MnBi (P63/mmc), -2.25% biaxial strain in the (11-20) plane by DFT-PBE => density of states within about 0.2 eV of the Fermi energy 0.467 states/eV per atom, Fermi-surface average of v_F 5.278 10⁵ m/s, spin polarization near the Fermi level -2.07 %, maximum spin magnetic moment on a single atom 3.629 Bohr magnetons, E_strain 5.099 meV per atom, average in-plane normal stress (+ tensile, − compressive) -1.685 GPa [measured: MnBi (P63/mmc): ordered moment = 3.9 μB (for Mn, at 5 K, by neutron diffraction, on a single crystal)]
TiV3O8 (Immm) by PW91 => computed bandgap energy 0.00 eV
Cs5AgSe3 (P-62m) by PET-OMat-S (machine-learned potential) => modulus of rigidity (Hill average) 2.00 GPa, polycrystalline Young's modulus (Hill) 5.64 GPa, C11 20.42 GPa, C12 17.54 GPa, C13 2.29 GPa, C33 17.81 GPa
HfTi2NiSi4 (Pm), -1% uniaxial strain along [001] by DFT-PBEsol => atomic volume 14.4 Å^3/atom
BaSrV4O8 (P21) by PBE+U => magnetic moment per atom 0.57 μ_B/atom
WTaS3Se (P3m1) by DFT-PBE (remark: doubtful: it includes the strain energy of another functional's geometry) => enthalpy of formation -0.87 eV/atom
Li (Im-3m) by PET-MAD-S 1.6 (machine-learned potential) => atomic volume 21.4 Å^3/atom [measured: volume = 21.05 Å³/atom (20 K, diffraction)]
Fe2Cd3Ge (Fd-3m) by DFT-PBE => magnetic moment per atom 0.00 μ_B/atom
CrGa4 (Im-3m) by DFT-PBE => enthalpy of formation -0.15 eV/atom
Li2TlIn (F-43m) by DFT-PBE (remark: without LO-TO splitting) => highest phonon wavenumber at q = 0 (without LO–TO splitting) 238 cm⁻¹
V2WMoS8 (P3m1) by DFT (LDA) => density of states within about 0.4 eV of the Fermi energy 0.391 states/eV per atom, maximum spin magnetic moment on a single atom 0.001 Bohr magnetons
θ-TaN (P-6m2), -3% biaxial strain in the (0001) plane by SCAN => atomic volume 10.2 Å^3/atom [measured: unstrained TaN (P-6m2): volume = 10.78 Å³/atom (diffraction)]